Computed values

Formula  Space group  Case  experiment  Method  Remark  Result
Pb$_3$AsPO$_8$  R3m  -  -  DFT (LDA)  doubtful  hole mass (harmonic mean over directions) 1.597 m_e
Li$_4$ZrTiSi$_2$O$_{10}$  P4mm  -  -  DFT-HSE06  -  calculated band gap 5.15 eV
TiVO$_4$  Cmmm  under biaxial strain of -1.6% in the (100) plane  -  DFT-PBE  -  net magnetic moment 0.17 μB/atom
Ti3Ta2Al11  P4mm  +3.6% uniaxial strain along [100], other dimensions held  -  DFT-PBEsol  -  mean distance to the nearest neighbour 2.791 Å; shortest distance from Al to its first shell of neighbours 2.773 Å; longest distance from Al to its first shell of neighbours 2.953 Å
Sn4Ge9Si3  Cm  -  -  MACE-MPA-0 (machine-learned potential)  -  shear modulus (Hill average) 27.09 GPa; Young's modulus (Hill average) 70.57 GPa; Poisson's ratio (Hill average) 0.302; Vickers hardness (empirical estimate) 4.091 GPa; longitudinal speed of sound in a polycrystal 4.402 km/s; transverse speed of sound in a polycrystal 2.343 km/s
CaGa$_2$  Fd$\bar{3}$m  -  -  DFT-r2SCAN  -  lowest optical phonon at the zone centre (negative if imaginary) 99.52 cm⁻¹
ZnPb3O4  I4mm  -  -  DFT (LDA)  -  mean electron effective mass 0.48 m_e
zinc-blende AgCl  -  -  AgCl (Fm-3m): Debye temperature = 183 K (298 K, calorimetric, fitted to room-temperature data); AgCl (rock salt, Fm-3m): longitudinal speed of sound = 3.114 km/s (295 K, Hill average of single-crystal elastic constants, ultrasonic pulse), transverse speed of sound = 1.194 km/s (293 K, Hill average of single-crystal constants, ultrasonic pulse)  SevenNet-0 (machine-learned potential)  -  longitudinal speed of sound in a polycrystal 3.094 km/s; transverse speed of sound in a polycrystal 1.030 km/s; elastic Debye temperature 115.1 K
K$_2$PdC$_2$  P$\bar{3}$m1  -  optical gap = 2.55 eV (at the absorption edge's inflection point, at an unstated temperature, by diffuse reflectance, on a powder)  GW (G0W0 from PBE)  -  calculated band gap 2.11 eV
Ta$_2$HfNbCo$_6$Ge$_2$  P3m1  -  -  DFT-PBE  -  volume 13.5 Å³/atom
HfSnS$_4$  P$\bar{3}$m1  -  -  PET-OMat-S+D3(BJ) (machine-learned potential)  -  volume 22.1 Å³/atom
KCrSe$_2$  R3m  lattice parameters set to KTiSe$_2$ values  unstrained KCrSe2 (R-3m): saturation moment per atom = 0.6825 μB (in a saturating field, 2 K, vibrating-sample magnetometry)  DFT-PBEsol  -  net magnetic moment 0.75 μB/atom
AuAg$_9$InSn  P4mm  +2% uniaxial strain parallel to [001]  -  DFT-PBE  -  density of states within about 0.4 eV of the Fermi level 0.298 states/eV per atom; energy relative to the unstrained cell 1.315 meV/atom; uniaxial stress, positive in tension 0.737 GPa
CuIn  R$\bar{3}$m  under an applied pressure of 15 GPa  -  DFT-PBEsol  -  density of states within about 0.2 eV of the Fermi level 0.331 states/eV per atom; mean Fermi velocity 11.60 10⁵ m/s
Tl3AsSe2S  Cm  +2.25% biaxial strain in the (001) plane  -  DFT-PBEsol  doubtful: the gap is so narrow that the bands may be inverted  mean electron effective mass 0.27 m_e
InGa3Al2N6  Cm  -  -  PET-OMat-S (machine-learned potential)  -  formation energy -0.71 eV/atom
HfNbSeSTe$_2$  -  nanosheet, in-plane uniaxial ε = +1.2%, ⊥ shortest lattice translation  -  DFT-PBEsol  doubtful  density of states within about 0.2 eV of the Fermi level 0.636 states/eV per atom
Hf$_3$ZrSe$_8$  P2/m  -  -  rev-vdW-DF2  doubtful: it includes the strain energy of another functional's geometry  energy relative to the C2/m order -0.096 meV/atom
Nb$_3$AsP$_2$  Cm  Cm ordered phase, 25% dissimilar pairs  -  DFT-PBE  -  density of states within about 0.4 eV of the Fermi level 0.305 states/eV per atom; energy relative to the Cm order with 42% unlike pairs -4.895 meV/atom
Pt$_7$Cu  Fm$\bar{3}$m  -  volume = 14.77 Å³/atom (diffraction)  r2SCAN+SOC  -  volume 14.9 Å³/atom
Cd$_4$MnSe$_5$  R3m  under an applied pressure of 2 GPa  -  DFT-PBEsol  -  lattice constant a 4.228 Å; lattice constant c 51.42 Å; density 5.630 g/cm³; mean distance to the nearest neighbour 2.567 Å
ScGaN2  P4/mmm  on the lattice of ScAlN2  -  PET-MAD-S 1.6 (machine-learned potential)  -  lowest optical phonon at the zone centre (negative if imaginary) 162.4 cm⁻¹
Mn$_2$B  I4/mcm  lattice parameters set to Ni$_2$B values  -  DFT-PBE  -  density of states within about 0.2 eV of the Fermi level 1.003 states/eV per atom
BaNi$_2$GeAs  C2/m  +1% uniaxial strain parallel to [010]  -  DFT-PBEsol  -  volume 19.6 Å³/atom